First-principles data

orthorhombic TiNb3Ru4 [Cmmm] was studied in DFT (LDA), where its density of states within about 0.2 eV of the Fermi energy equals 0.963 states/eV per atom.
Within DFT (r2SCAN), rhombohedral silver [R-3m] (at p = 2 GPa) is found to have a computed E_gap of 0.00 eV. Measurements on Ag (Fm-3m) at ambient pressure find a band gap of 0 eV (a metal, no gap).
Within DFT (PBE), monoclinic HfZr3Se8 [C2/m] is found to have a mass density of 6.708 g/cm³, a mean nearest-neighbour distance of 2.690 angstrom, a unit-cell parameter a of 15.74 angstrom, a b of 5.019 angstrom, a c-axis length of 6.797 angstrom and a conventional-cell β of 92.14 deg.
Within DFT (r2SCAN), orthorhombic cadmium germanium arsenide [Aem2] is found to have a volume of 25.5 Å³/atom.
Within DFT (PBEsol), VWO5 [Pmc21] is found to have a volume of 15.6 Å³/atom.
Within DFT (PBE), orthorhombic IrNi4Si10 [Immm] is found to have a mass density of 5.667 g/cm³, a mean nearest-neighbour distance of 2.358 angstrom, a unit-cell parameter a of 3.899 angstrom, a b of 5.471 angstrom, a c-axis length of 19.45 angstrom and a ⟨dNN⟩ (Ir site, 8-fold coordination) of 2.456 angstrom.
Within revPBE, LaAs [Fm-3m] (on the lattice of LaP) (remark: doubtful) is found to have a density of states within about 0.2 eV of the Fermi energy of 0.110 states/eV per atom.
orthorhombic Ta3Nb2N5 [Amm2] ((001) biaxial strain, ε = +0.5%) was studied in optB88-vdW, where its density of states within about 0.2 eV of the Fermi energy equals 0.061 states/eV per atom.
monoclinic Ge3Se2O4 [C2] was studied in WC, where its volume equals 19.3 Å³/atom.
Within HSE06@PBE, monoclinic CdAlGaS4 [P2] (ε_[100] = +1%, uniaxial) is found to have a computed Eg (direct) of 3.383 eV.
monoclinic Bi4Sb2Te9 [C2/m] (ε_[010] = -4.5%, uniaxial) was studied in SevenNet-0+D3(BJ) (machine-learned potential), where its volume equals 32.4 Å³/atom.
orthorhombic Al3As2Sb [Imm2] (ε_[010] = +2%, uniaxial) was studied in DFT (PBEsol), where its volume equals 25.1 Å³/atom.
rock-salt VN [Fm-3m] (on the lattice of TiN) was studied in DFT (PBEsol), where its bulk modulus B0 equals 224 GPa. In the lab, VN (Fm-3m) shows a bulk modulus of 268 GPa (single crystal, film, Voigt-Reuss-Hill average of measured single-crystal elastic constants).
Within DFT (PBEsol), monoclinic Hf2TaTiSi4 [Pm] is found to have a volume of 15.7 Å³/atom.
Within DFT (r2SCAN), Pb3Si [P-4m2] is found to have a computed E_gap of 0.00 eV.
rhombohedral Hf5Al2C3 [R-3m] was studied in DFT (PBEsol), where its E_form equals -0.82 eV atom⁻¹.